First-principles data

Crystal, Space group, lab value, Method, Result
zinc blende indium antimonide, -, "longitudinal speed of sound 3.66 km/s (298 K), transverse speed of sound 1.91 km/s (293 K), Debye temperature 202 K", revPBE, compressional wave velocity vp 3.35 km/s; S-wave velocity VS 1.91 km/s; ΘD 187 K
Ag2 O2 Pd1, "Immm, #71", -, revTPSS, heat of formation -0.2 eV atom⁻¹
tetragonal bismuth oxyiodide, "P4/nmm, #129", volume 24.16 Å³/atom (diffraction), r2SCAN+D4, V/N 25 Å³/atom
rock salt lanthanum monosulfide, "Fm3̄m, #225", -, r2SCAN+D4, transverse optical phonon frequency at the Γ point 262 cm-1
monoclinic Cu2GeS3, Cc, band gap 1.59 eV (exciton photoluminescence), r2SCAN, theoretical minimum direct energy gap 0.37 eV
cadmium ferrite (CdFe₂O₄), -, -, r2SCAN, V/N 12 Å³/atom
Ca10Ge16B6O51, Pba2, -, B3LYP, theoretical minimum direct energy gap 5.10 eV
rutile MnF2, P42/mnm, "formation enthalpy -189 kcal/mol (single crystal, 298 K)", PBE+U, heat of formation -3.0 eV atom⁻¹